First-principles data

In<sub>3</sub>PAs<sub>2</sub>(1 0 0) slab (I-4m2, No. 119), 6.4 Å thick; r2SCAN; theoretical minimum direct band gap 1.219 eV [experimental value: bulk In3PAs2 (alloy, F-43m): band gap 0.7 eV (0 K, transmission edge and photoluminescence)]
In2Si2O7 (C2/m), (110) surface, 15.7 Å film; HSE06@PBE; theoretical minimum direct band gap 4.080 eV
beta-gallium(II) selenide, atomically thin sheet, 4 monolayers; r²SCAN+D3(BJ); theoretical minimum direct band gap 1.621 eV [experimental value: bulk GaSe (P63/mmc): smallest direct gap 1.97 eV (powder, diffuse reflectance)]
Cd<sub>2</sub>ZnTe<sub>3</sub>(11-20) slab (P3m1, No. 156), 9.0 Å thick; HSE06; theoretical minimum direct band gap 2.389 eV
GaAlSb<sub>2</sub>(11-20) slab (R3m, No. 160), 6.6 Å thick; PBE (remark: doubtful: the gap is so narrow that the bands may be crossed or inverted); theoretical minimum direct band gap 0.346 eV
lead tetrafluoride (PbF<sub>4</sub>) (I4/mmm, No. 139), atomically thin sheet, 3 monolayers; PBE0@PBE; theoretical minimum direct band gap 5.102 eV
AlB<sub>2</sub>P<sub>2</sub>Sb (P3m1, No. 156); HSE06@PBE; theoretical minimum direct band gap 1.271 eV
InGaAs<sub>2</sub>(11-20) slab (P3m1, No. 156), 4.1 Å thick; PBEsol; theoretical minimum direct band gap 1.684 eV [experimental value: Ga0.5In0.5As (alloy, F-43m): band gap 0.72 eV (polycrystal, 300 K, direct, n = 5e16 to 2.5e18 cm-3, photoconductivity)]
sinoite (disilicon dinitride oxide), (0 1 0) surface, 5.5 Å thick; PBE0@PBE; theoretical minimum direct band gap 4.976 eV
potassium hexachloropalladate (K<sub>2</sub>PdCl<sub>6</sub>) (Fm-3m, No. 225), (1 1 1) surface, 11.5 Å thick; HSE06@PBE; theoretical minimum direct band gap 2.551 eV
BaGa<sub>2</sub>As<sub>2</sub>(0 1 0) slab (P2<sub>1</sub>/c, No. 14), 20.2 Å thick; HSE06@PBE; theoretical minimum direct band gap 1.244 eV
α-CsReO4 (I41/amd), (001) surface, 14.7 Å film; HSE06@PBE; theoretical minimum direct band gap 5.889 eV
SnGeSeTe (R3m), (11-20) surface, 6.3 Å film; HSE06@PBE; theoretical minimum direct band gap 0.960 eV
Ga2AlAs3 (P3m1), (11-20) surface, 4.0 Å film; WC; theoretical minimum direct band gap 1.911 eV
potassium yttrium tetrafluoride (KYF<sub>4</sub>) (R-3m, No. 166), (11-20) surface, 6.0 Å thick; PBEsol; theoretical minimum direct band gap 6.382 eV
Al2PAs (R3m), (11-20) surface, 7.9 Å film; HSE03; theoretical minimum direct band gap 2.056 eV
zinc silicon nitride (ZnSiN<sub>2</sub>) (P3m1, No. 156), (11-20) surface, 6.2 Å thick; HSE06@PBE; theoretical minimum direct band gap 2.642 eV
B2 KCl (Pm-3m), (110) surface, 13.6 Å film; PBEsol; theoretical minimum direct band gap 4.209 eV [experimental value: bulk KCl (rocksalt, Fm-3m): band gap 8.4 eV]
MgCdS<sub>2</sub>(1 1 0) slab (P4/mmm, No. 123), 8.0 Å thick; PBEsol (remark: doubtful: the gap is so narrow that the bands may be crossed or inverted); theoretical minimum direct band gap 1.174 eV
PtPdSe<sub>2</sub>S<sub>2</sub> (Pc, No. 7), atomically thin sheet, 2 monolayers; HSE06@PBE; theoretical minimum direct band gap 2.013 eV
rock-salt calcium sulphide(0 0 1) slab, 8.5 Å thick; HSE03; theoretical minimum direct band gap 3.333 eV [experimental value: bulk CaS (Fm-3m): smallest direct gap 5.3 eV]
CdSnTe<sub>3</sub>(11-20) slab (R3m, No. 160), 6.5 Å thick; PBE; theoretical minimum direct band gap 0.266 eV
Li3PSe4 (I-42m), (100) surface, 14.9 Å film; RPBE+D3; theoretical minimum direct band gap 1.493 eV
CsInI2 (P-3m1), (10-10) face, 13.4 Å film; HSE06@PBE; theoretical minimum direct band gap 3.247 eV